compound & space group & system & functional & remark & result & experiment \\
\hline
Mn$_5$HgTl$_2$Rb$_2$Te$_8$ & Pba2 & - & r2SCAN+rVV10 & - & computed band gap 1.4 eV & - \\
PbLa2Se4 & I-42d & (100) surface & DFT (r2SCAN) & - & surface energy 0.4 J/m2 & - \\
HfGeO$_4$ & I4$_1$/amd & temperature: 300 & Boltzmann equation in r2SCAN & - & mean lattice thermal conductivity at 300 K by the Boltzmann equation in r2SCAN 12.95 W/(m K); lattice thermal conductivity in its worst direction at 300 K by the Boltzmann equation in r2SCAN 12.26 W/(m K); ratio of the best direction's lattice thermal conductivity to the worst's at 300 K by the Boltzmann equation in r2SCAN 1.17; mean width of the phonons, as a share of their frequency, at 300 K by the Boltzmann equation in r2SCAN 1.37 %; share of the lattice thermal conductivity that is tunnelling between modes at 300 K by the Boltzmann equation in r2SCAN 2.85 % & - \\
Os$_2$BaB$_2$ & I4/mmm & - & DFT (r2SCAN) & - & computed band gap 0.0 eV & - \\
AlBiTe (201) surface & Pnma & - & r2SCAN+rVV10 & - & surface energy 0.6 J/m2 & - \\
BiAu$_2$Ag$_4$ & Cmcm & - & DFT (r2SCAN) & - & density 12.45 g/cm³; energy above competing phases 53 meV/atom; cohesive energy 2.95 eV/atom; states at Fermi level 0.31 per eV per atom & - \\
V$_4$LaSr$_7$O$_{16}$ & P4mm & double counting: fixed, bands: r2scan, kelvin: 600 & r2SCAN+DMFT at 600 K with a fixed double counting & with mostly assumed scattering & paramagnet's electronic thermal conductivity at 600 K by DMFT 4.3 W/(m K) & - \\
Zr$_4$O$_5$N$_2$ (122) surface & Aea2 & - & DFT (r2SCAN) & - & surface energy 1.3 J/m2 & - \\
Pt2ZrO4 & I41/a & (001) surface & DFT (r2SCAN) & - & surface energy 1.1 J/m2 & - \\
Al$_{12}$Ga$_{12}$Os$_7$ & Pm-3 & - & hybrid DFT (HSE06) & - & computed band gap 0.5 eV & - \\
Be$_8$GeSi$_2$As$_2$Se$_7$ & Pmn2$_1$ & - & DFT (r2SCAN) & - & density 4.16 g/cm³; energy above competing phases 26 meV/atom; cohesive energy 4.04 eV/atom & - \\
CuNaSeF & P4/nmm & - & r2SCAN+rVV10 & - & volume 17 Å³/atom & - \\
Nd3Dy3Pb2C2 & R-3m & - & DFT (r2SCAN) & - & density 8.97 g/cm³; energy above competing phases 7 meV/atom; states at Fermi level 0.44 per eV per atom & - \\
Bi$_2$Sn$_2$PbAu$_3$Pt$_2$Sc$_5$ & Imm2 & - & hybrid DFT (HSE06) & - & computed band gap 0.4 eV & - \\
GeSiTe$_3$ & P-3 & - & r2SCAN+rVV10 & - & bulk modulus 17 GPa & - \\
V2SiO4 & Fd-3m & temperature: 300 & Boltzmann equation in r2SCAN+U & without scattering by spins & mean lattice thermal conductivity in r2SCAN+U at 300 K 35.5 W/(m K); lattice thermal conductivity in its worst direction at 300 K by the Boltzmann equation in r2SCAN+U 35.47 W/(m K); ratio of the best direction's lattice thermal conductivity to the worst's at 300 K by the Boltzmann equation in r2SCAN+U 1.00 & - \\
GaCu$_3$Te$_4$ & Pmn2$_1$ & - & DFT (r2SCAN) & - & root-mean-square Fermi velocity 4.11 10⁵ m/s; plasma frequency along a 3.14 eV; plasma frequency along b 2.78 eV; plasma frequency along c 3.24 eV & - \\
GaPrCsPS$_2$ (011) surface & Cmcm & - & r2SCAN+rVV10 & - & surface energy 0.5 J/m2 & - \\
Be$_2$MoNb$_4$Si & I4/mcm & - & DFT-PBEsol & - & resistivity at 300 K of a square wire 8 nm wide 76.3 μΩ cm & - \\
Rh$_2$KAs$_2$ & I4/mmm & spin-orbit: if heavy & phonons alone in r2SCAN, at 300 K & - & phonon-limited resistivity at 300 K in r2SCAN, with any correction for spin-orbit coupling 23.94 μΩ cm; mean free path of electrons at 300 K in r2SCAN, with any correction for spin-orbit coupling 11.0 nm & - \\
ScAu$_2$TlCl$_6$ & C2/m & - & HSEsol & - & computed band gap 4.2 eV & - \\
alpha-B$_2$O$_3$ & - & - & DFT (r2SCAN) & - & energy of formation -2.5 eV/atom & formation enthalpy = -1272.8 kJ/mol (hexagonal, 298 K) \\
Ag2Sn2Ge3P6 & I-42m & temperature: 300, bands: hse06, carriers: holes, doping: 19 & AMSET without the carriers' screening of phonons (r2SCAN's bands fitted to HSE06's, with spin-orbit coupling) & - & mobility of holes at 300 K by AMSET 399 cm²/(V s); mobility of holes at 300 K by AMSET along the second-best axis 260 cm²/(V s); share of polar phonons in the pure crystal's scattering of holes at 300 K 93 %; rate at which polar phonons scatter holes in the pure crystal at 300 K 10.7 per ps; mobility with 10¹⁹ holes per cm³ at 300 K by AMSET 204 cm²/(V s); conductivity with 10¹⁹ holes per cm³ at 300 K by AMSET 327 S/cm & - \\
InBa$_2$O$_3$F & P4/nmm & - & hybrid DFT (HSE06) & - & computed band gap 3.6 eV & band gap = 4.28 eV (powder, diffuse reflectance) \\